Computed values

Compound, Space group, Case, Method, Result, lab value
3R-YCuO₂, -, +1.6% (0001) biaxial strain, DFT-PBEsol, lowest Γ-point phonon frequency excluding acoustic modes (imaginary reported as negative) 122.8 cm-1; 300 K lattice thermal conductivity (LTC) transverse to the c axis 14.93 W m-1 K-1, -
BAl3N2P2, P3m1, -, DFT-r2SCAN, lowest Γ-point phonon frequency excluding acoustic modes (imaginary reported as negative) -369.6 cm-1, -
Al1 Ru1 Ti1, Cmcm, -, MACE-MPA-0 (machine-learned potential), lowest Γ-point phonon frequency excluding acoustic modes (imaginary reported as negative) 100.8 cm-1, -
Ga3 P1 Sb2, I-4m2, -, DFT-r2SCAN, "lowest Γ-point phonon frequency excluding acoustic modes (imaginary reported as negative) 55.35 cm-1; lattice thermal conductivity at room temperature, averaged over x, y and z 20.22 W m-1 K-1; 300 K lattice thermal conductivity (LTC) transverse to the c axis 22.05 W m-1 K-1; Tr(κ_L)/3 at room temperature with zero isotopic mass variance 20.71 W m-1 K-1", -
P₄Se₃ (tetraphosphorus triselenide), Pnma, cell parameters taken from As₄Se₃, r²SCAN+D3(BJ), lowest Γ-point phonon frequency excluding acoustic modes (imaginary reported as negative) 22.39 cm-1, -
Cr1 Cu2 S4, I-42m, under 4 GPa, DFT (LDA), lowest Γ-point phonon frequency excluding acoustic modes (imaginary reported as negative) 91.40 cm-1, -
Ni5As, Cmmm, -, DFT-PBEsol, lowest Γ-point phonon frequency excluding acoustic modes (imaginary reported as negative) 142.9 cm-1, -
paratellurite (tellurium dioxide), -, -3% (110) biaxial strain, DFT-PBEsol, lowest Γ-point phonon frequency excluding acoustic modes (imaginary reported as negative) 65.52 cm-1; ε_∞ (isotropic average) 6.448; polarization-averaged long-wavelength refractive index 2.539, "unstrained TeO2 (P41212): refractive index = 2.26 (at 633 nm); unstrained TeO2 (alpha, tetragonal paratellurite, P41212): electronic permittivity = 5.38 (single crystal, along c, 300 K, FT-IR reflectance)"
Ag1 Au1 Li2 S4 Zr1, I222, -, DFT-PBEsol, lowest Γ-point phonon frequency excluding acoustic modes (imaginary reported as negative) 24.11 cm-1; ε_∞ (isotropic average) 5.987; polarization-averaged long-wavelength refractive index 2.447, -
AgAl7, Fm-3m, -, PET-OMat-S (machine-learned potential), lowest Γ-point phonon frequency excluding acoustic modes (imaginary reported as negative) 74.09 cm-1, -
CuIn2AsSe2, I-4m2, -1.5% biaxial strain in the (001) plane, MACE-MPA-0 (machine-learned potential), lowest Γ-point phonon frequency excluding acoustic modes (imaginary reported as negative) 46.77 cm-1, -
Ca1 Zn1, Cmcm, -, DFT-r2SCAN, lowest Γ-point phonon frequency excluding acoustic modes (imaginary reported as negative) 110.6 cm-1, -
In1 Nb1 Sn1, Cmcm, -, DFT-PBEsol, lowest Γ-point phonon frequency excluding acoustic modes (imaginary reported as negative) 71.07 cm-1, -
Bi2Se2IBr, Pm, "+2.4% uniaxial strain along [001], other dimensions held", HSE06+D3, lowest Γ-point phonon frequency excluding acoustic modes (imaginary reported as negative) 37.91 cm-1, -
GeSi4C, Cm, -, DFT-r2SCAN, lowest Γ-point phonon frequency excluding acoustic modes (imaginary reported as negative) 116.3 cm-1, -
Ni1 Pb1 Zr2, P2₁/m, -, DFT-r2SCAN, lowest Γ-point phonon frequency excluding acoustic modes (imaginary reported as negative) 52.49 cm-1, -
Br6 Ir1 Li1 Na2, P-3m1, -, DFT-r2SCAN, lowest Γ-point phonon frequency excluding acoustic modes (imaginary reported as negative) -52.28 cm-1; ε_∞ (isotropic average) 3.118; polarization-averaged long-wavelength refractive index 1.766; optical birefringence (extraordinary minus ordinary) -0.047, -
Rb2AgAuTe2, P-6m2, -, N12, lowest Γ-point phonon frequency excluding acoustic modes (imaginary reported as negative) 37.40 cm-1, -
In5 N4 P1, R3m, -, PET-OMat-S (machine-learned potential), lowest Γ-point phonon frequency excluding acoustic modes (imaginary reported as negative) 39.13 cm-1, -
Mg1 O4 Ru1, Pnc2, +1.6% (001) biaxial strain, DFT-r2SCAN, lowest Γ-point phonon frequency excluding acoustic modes (imaginary reported as negative) 153.3 cm-1, -
Cd1 Fr2 H4, I4/mmm, cell parameters taken from Fr₂MgH₄, SOGGA, lowest Γ-point phonon frequency excluding acoustic modes (imaginary reported as negative) 50.95 cm-1; ε_∞ (isotropic average) 5.583; polarization-averaged long-wavelength refractive index 2.363; optical birefringence (extraordinary minus ordinary) -0.235, -
Au3 Ge1 Mg3, R-3m, -, DFT-HSE06, lowest Γ-point phonon frequency excluding acoustic modes (imaginary reported as negative) -28.64 cm-1, -
Fe1 P2 Pt1 Sr1, I-4m2, -, MACE-MPA-0 (machine-learned potential), lowest Γ-point phonon frequency excluding acoustic modes (imaginary reported as negative) 82.22 cm-1, -
K1 Na2 Rb1 S2, P4mm, -, PET-OMAD-S+D3(BJ) (machine-learned potential), lowest Γ-point phonon frequency excluding acoustic modes (imaginary reported as negative) 83.72 cm-1, -